Computed values

## PtPd2Mg2Na (P-3m1)
DFT-r2SCAN results
total magnetic moment per atom: 0.0 μ_B/atom

## LiBa2Fe2N3 (C2/c), gap: own, wavelength: 589, thickness: 500
r2SCAN with independent particles and r2SCAN's gap results
spread in the absorption edge across light polarizations: 0.09 eV
abs. coeff. (589 nm): 23.91 per μm
theoretical maximum solar cell efficiency for a film 500 nm thick: 21.4 %
independent-particle electronic dielectric constant: 10.21

## Ge7Sb2Se10 (Cm)
r2SCAN+rVV10 results
V/N: 24 A^3/atom

## CsHoCdTe3 (Cmcm)
DFT-r2SCAN results
V/N: 38 A^3/atom
expt.: volume = 36.72 Å³/atom (293 K, diffraction)

## rubidium bismuth molybdate (C2/c)
r2SCAN+rVV10 results
total magnetic moment per atom: 0.0 μ_B/atom

## PbCs2F6 (P-3m1)
DFT-HSE06 results
static dielectric constant ε0: 8

## TlCuTiTe3 (P21/m)
DFT-r2SCAN results
formation energy from the elements: -0.6 eV per atom

## RaBaNi2O6 (P-6m2), temperature: 300
r2SCAN+U results
maximum directional κL at 300 K from the r2SCAN+U phonon Boltzmann transport equation: 42.38 W/m-K
lattice thermal conductivity κl along the lowest-conductivity direction, calculated with r²SCAN+U at 300 K: 1.91 W/m-K
lattice thermal conductivity anisotropy κ_max/κ_min at 300 K (r2SCAN+U): 22.2
κl,avg (300 K, isotopically pure, BTE, r²SCAN+U): 16.47 W/m-K
average frequency-normalised phonon broadening at 300 K at the r2SCAN+U level: 1.7 %
Γ_4ph/Γ_total of heat-carrying phonons at 300 K (r2SCAN+U, BTE): 16 %

## WBeN2 (R3m)
DFT-r2SCAN results
total magnetic moment per atom: 0.0 μ_B/atom

## K2Ge2Si2O7 (P-3m1)
DFT-r2SCAN results
formation energy from the elements: -2.4 eV per atom

## InGa5B2O12 (P21/m)
DFT-r2SCAN results
remark: or more
maximum eigenvalue of the hole effective-mass tensor: 50 mₑ

## Cs3SbSe4 (P21/m)
r2SCAN+rVV10 results
ρ: 4.22 g/cm³
energy relative to competing phases: 34 meV/atom
atomisation energy per atom: 3.04 eV per atom

## TiBa2TeO6 (Fm-3m)
DFT-HSE06 results
V/N: 14 A^3/atom

## calcium nickel nitride (P-6m2)
r2SCAN+rVV10 results
V/N: 18 A^3/atom
expt.: CaNiN (P42/mmc): volume = 14.98 Å³/atom (diffraction)

## zirconium(IV) chloride (Imma)
r2SCAN+D4 results
remark: without LO-TO splitting
highest phonon wavenumber at q = 0 (without LO–TO splitting): 372 cm^-1

## Rb2SnAs2 (Ibam)
G0W0 with spin-orbit coupling results
computed bandgap: 1.9 eV